Simulation summary

DFT (r2SCAN) gives the ScTiRu4AlSi (113) surface in P4/mmm, #123 a work function of 4.07 eV.
r2SCANh gives Cu2InAlS4 in I-4 a calculated band gap of 1.94 eV.
r2SCAN+rVV10 predicts that the (0001) surface of Ta2Mo2O11 in R-3m has an ionization potential of 9.01 eV.
DFT-PBEsol gives GeTa2O6 in C2/c, #15 a shear modulus of 71 GPa and a Young's modulus of 179 GPa.
DFT (r2SCAN) gives Nb2Mo2N3 in I4/mmm a density of 8.77 g/cm³, an energy above competing phases of 160 meV/atom, a cohesive energy of 6.26 eV/atom and a states at Fermi level of 0.60 per eV per atom.
In experiments on LaNbO4 (C2/c), the optical gap is 4.35 eV (from a fit that allows for excitons, at an unstated temperature, by diffuse reflectance, on a powder). DFT (r2SCAN) gives LaNbO4 in I41/amd, #141 a calculated least direct gap of 4.79 eV.
DFT (r2SCAN) gives GeIrSe in P21/c, #14 a net moment of 0.00 μB per atom.
DFT (r2SCAN) gives Cu2Mg11Zn15Te27 in R3m, #160 an energy of formation of -0.70 eV per atom.
r2SCAN+rVV10 predicts that CsRh28Te4 in P4/mmm, #123 has a mean surface energy of the equilibrium shape of 0.68 J/m², a share of the equilibrium shape on its main form of face of 77 %, a flatness of the equilibrium shape of 6.14, an elongation of the equilibrium shape of 1, a sphericity of the equilibrium shape of 0.57 and a formation energy of a 5 nm particle of 0.061 eV per atom.
r2SCAN+U predicts that Fe2Mo3O12 in P21/c, #14 has a density of 3.55 g/cm³ and an energy above competing phases of -12 meV/atom.
a hydrogen-like model (on r2SCAN's band mass) gives H_i in β-Ga2O3 (remark: a hydrogen-like estimate) a defect's donor level, below the conduction-band bottom of 0.03 eV and a defect's deepest level, from the nearer band edge of 0.03 eV.
DFT (r2SCAN) predicts that Sc5N4 in R-3m, #166 has a shear modulus of 89 GPa and a Young's modulus of 223 GPa.
r2SCAN+U gives Cd2Fe3RhO8 in R-3m, #166 a volume of 11.9 Å³ per atom.
r2SCAN+rVV10 gives Sr7Pb2Ta2N6 in C2/c, #15 a net moment of 0.00 μB per atom.
r2SCAN+rVV10 predicts that leiteite ZnAs2O4 has a depth of the self-trapped hole's level of 1.35 eV and a hole self-trapping energy of 0.39 eV.
r2SCAN+rVV10 gives Hf12Ta2CdGa4C8Bi4 in P2/m, #10 (remark: with spin-orbit coupling) an energy above competing phases of 52 meV/atom.
DFT (r2SCAN) predicts that CaPd5 in P6/mmm, #191 has a shear modulus of 53 GPa and a Young's modulus of 139 GPa.
DFT (r2SCAN) gives Fe14Pd44BeB in Pm, #6 a volume of 14.3 Å³ per atom.
r2SCAN+rVV10 predicts that the Hf3TiGe7TcF32 (100) surface in Cm, #8 has a surface energy of 0.23 J/m².
DFT (r2SCAN) gives TiRh3In2 in Cmmm, #65 a density of 10.22 g/cm³, an energy above competing phases of 13 meV/atom, a cohesive energy of 4.98 eV/atom and a states at Fermi level of 0.40 per eV per atom.
r2SCAN+rVV10 predicts that ZrTaS in P4/nmm, #129 has a bulk modulus of 132 GPa.
r2SCAN+rVV10 predicts that WTeS in Pnnm has a shear modulus of 34 GPa and a Young's modulus of 83 GPa.
DFT (r2SCAN) predicts that LuNiSn in Pnma, #62 has a calculated band gap of 0.00 eV.
hybrid DFT (HSE06) gives BaLaCuS3 in Pnma, #62 a calculated least direct gap of 1.92 eV and a calculated band gap with spin-orbit coupling of 1.92 eV.
Experiment gives Nb2Se (C2/m) a volume of 18.51 Å³/atom (diffraction). DFT (r2SCAN) gives Nb2Se in P4/nmm, #129 a volume of 19.6 Å³ per atom.
G0W0 with the Bethe-Salpeter equation (from r2SCAN) predicts that CaHgMo2O8 in I-4 has an energy of the lowest direct exciton by G0W0 and the Bethe-Salpeter equation of 3.25 eV and a calculated binding energy of the exciton that the optical gap counts of 0.43 eV.
DFT (r2SCAN) gives MgMn6Si6 in P6/mmm, #191 a largest atomic moment of 2.26 μB, a magnetisation of 0.00 T, a size of the spin polarisation at Fermi level of 0.00 % and a lead of parallel spins over the best other order of -9 meV per magnetic atom.
r2SCAN+rVV10 predicts that the (10-11) surface of Li2BaMg2Si2 in R-3m has an ionization potential of 2.62 eV.
a learned potential, on a structure that the potential relaxed and DFT didn't predicts that ScZr2Ge2Te in Pmmn, #59 has a volume by a learned potential, on a structure that it relaxed and DFT didn't of 20.55 Å³ per atom, a formation energy by a learned potential, on a structure that it relaxed and DFT didn't of -0.991 eV per atom and an energy above rivals by a learned potential, on a structure that it relaxed and DFT didn't of 57 meV per atom.
G₀W₀@r2SCAN gives Cd7Zn2(OH)Se2S6Cl in P21/m, #11 a calculated band gap by G0W0 of 2.57 eV.
RPA, on RPBE's structures gives the Nb3Ir5 (001) surface in Fmm2, #42 an adsorption energy of CO in the RPA of -1.58 eV.
DFT (r2SCAN) gives Ba3MgSi2O8 in Fd-3, #203 a calculated least direct gap of 2.34 eV.